First-principles data

compound, space group, system, theory, atomic volume [Å³/atom], expt.
zero-dimensional perovskite tetracesium lead hexabromide, -, -, PET-OMAD-S (machine-learned potential), 41.5, volume = 42.84 Å³/atom (diffraction)
rhombohedral Bi2HfO6Pb, "R32, rhombohedral", pressure: 6 GPa, DFT-PBE, 15.8, -
hexagonal As2CdK2Zn, "P-6m2, hexagonal", -, DFT-PBEsol, 27.8, -
HfSe2, Fm-3m, -, PBE+D3(BJ), 22.8, -
monoclinic AsGaP2Se6, "P21, monoclinic", -, DFT-PBEsol, 23.7, -
Co, Fm-3m, -, DFT-PBE, 10.9, volume = 11.17 Å³/atom (diffraction)
cubic As4Sn3, "I-43d, cubic", pressure: 20 GPa, PET-OMAD-S (machine-learned potential), 18.4, -
perovskite yttrium chromite, -, "collinear AFM, moments changing sign from one (001) plane to the next", DFT-PBE, 11.1, -
CuAu-ordered AsGa2Sb, -, biaxially strained by +2% in the (001) plane, PBE+D3(BJ), 26.6, -
orthorhombic strontium stannate, "Cmcm, orthorhombic", pressure: 7.5 GPa, rigid-ion Morse (force field), 12.8, SrSnO3 (Pnma) at ambient pressure: volume = 13.13 Å³/atom (diffraction)
AlCl3, C2/m, -, PBE+D3(BJ), 22.2, volume = 22.09 Å³/atom (diffraction)
tetragonal Ba2O6PbSn, "P4/mmm, tetragonal", "ordered, space group P4/mmm, 33% unlike pairs", DFT (r2SCAN), 15.0, -